Calculated properties

We ran HSE06 on Si_In (next to 1 In and 3 Se) in In2SeS (space group P-6m2, #187) (+0.8% equibiaxial strain parallel to (0001), Si doping level 6.25%) (remark: doubtful) and found that its M_tot per cell is 0.000 Bohr magnetons and its maximum spin magnetic moment on a single atom is 0.000 Bohr magnetons.
We ran r²SCAN on Ga2InScO6 (space group R3, #146) and found that its a-axis length is 5.224 angstrom and its unit-cell edge length c is 13.81 angstrom.
When the (110) surface plane of Au5Li2 (space group C2/m, #12) (film 8.0 angstroms in thickness) is calculated with PET-MAD-S 1.6 (machine-learned potential), the surface energy γ is 1.05 J m⁻².
When the (11-20) surface plane of CdAg (space group P-6m2, #187) (film 7.5 angstroms in thickness) is calculated with PBE (remark: doubtful: it includes the strain energy of another functional's geometry), the surface energy γ is 0.68 J m⁻².
When the (100) surface plane of hafnium titanate (HfTiO4) (space group Pmn2_1, #31) (film 7.8 angstroms in thickness) is calculated with SevenNet-0 (machine-learned potential), the surface energy γ is 0.50 J m⁻².
When the (010) surface plane of InAl5N6 (space group C2/m, #12) (film 13.3 angstroms in thickness) is calculated with PBE0@PBE, the electron affinity (EA) is 3.46 eV.
When AlBi2TiO6 (space group R-3, #148) is calculated with PBEsol, the density of states within about 0.2 eV of the Fermi energy is 0.319 states/eV per atom.
When the (010) surface plane of GaIn5As6 (space group Cm, #8) (film 6.5 angstroms in thickness) is calculated with PBE, the surface energy γ is 0.50 J m⁻².
When a two-dimensional structure of ScSbSe2Te (space group R3m, #160) (1-layer) is calculated with LDA (remark: doubtful), the electron affinity (EA) is 4.94 eV.
We ran LAK on neutral V_Ge (site 3 of 5) in SnSi4Ge5 (space group Cm, #8) (30-atom supercell) and found that its density of states within about 0.4 eV of the Fermi energy is 0.169 states/eV per atom.
We ran PBE on a two-dimensional structure of germanium monophosphide (GeP) and found that its electron affinity (EA) is 4.05 eV.
When a two-dimensional structure of 3R-niobium(IV) sulfide (space group R3m, #160) (N = 2 layers) is calculated with PBE+D3(BJ), the density of states within about 0.2 eV of the Fermi energy is 0.849 states/eV per atom.
When the (11-20) surface plane of rhombohedral germanium(II) telluride (film 10.4 angstroms in thickness) is calculated with PBEsol, the ionization potential is 4.71 eV.
We ran LDA on a two-dimensional structure of rhombohedral graphite (carbon) (1-layer) (remark: doubtful) and found that its work function Φ is 4.48 eV. Experiment gives C (graphene monolayer, P63/mmc) a work function of 4.4 eV (monolayer, UPS).
When niobium monophosphide (NbP) (space group Fdd2, #43) is calculated with r²SCAN, the atomic volume is 16.0 Å3/atom.
We ran PBE on the (11-20) surface plane of scandium orthoaluminate (ScAlO3) (space group R3c, #161) (film 5.1 angstroms in thickness) and found that its average distance from each atom to its closest neighbor is 1.877 angstrom, its height difference between the highest and lowest nuclei in the film is 4.262 angstrom and its shortest nearest-neighbor distance is 1.788 angstrom.
When the (11-20) surface of Hg4ZnSeTe4 (space group R3m) (6.7 Å film) is calculated with r²SCAN (remark: doubtful: it includes the strain energy of another functional's geometry), the surface energy γ is 0.18 J m⁻².
When α-SnSe (space group Pnma) is calculated with LDA, the calculated E_g^dir is 0.725 eV. In the lab, it shows a smallest direct gap of 1.3 eV (bulk).
We ran HSE06 on neutral V_Lu (site 1 of 2) in NbTaLu2O8 (space group P2, #3) (24-atom supercell) and found that its calculated largest gap near E_F is 2.564 eV, its calculated highest occupied to lowest unoccupied eigenvalue gap is 1.632 eV, its M_tot per cell is 3 Bohr magnetons and its maximum spin magnetic moment on a single atom is 0.548 Bohr magnetons.
We ran HSE06@PBE on the (110) surface plane of zinc blende SiSn (d_slab = 12.7 Å, hydrogen termination) and found that its calculated electronic band gap is 1.51 eV.
We ran PBEsol on MgSO4 (space group Cmcm) and found that its conduction-band effective mass is 0.52 m_e.
When CaCrO4 (space group I41/amd) is calculated with PBE, the conduction-band effective mass is 1.40 m_e.
When neutral Ga_In in CuPt-type GaInP2 (28 atoms per supercell, pure elements as reference) is calculated with PBE (remark: doubtful: it includes the strain energy of another functional's geometry), the energy of formation is -0.61 eV.
When InScY2N4 (space group Cm, #8) is calculated with optB88-vdW, the harmonic mean of the directional hole effective masses is 0.550 m_e.